DFT results

compound, symmetry, case, method, volume [Å3/atom], measured
URe2, P63/mmc, +3% uniaxial strain along [0001], MACE-MPA-0 (machine-learned potential), 18.3, unstrained URe2 (P63/mmc): volume = 18.24 Å³/atom (diffraction)
orthorhombic AlInScAg, Pmmm, uniaxial strain ε = -1.5% along [010], MACE-MPA-0 (machine-learned potential), 19.6, -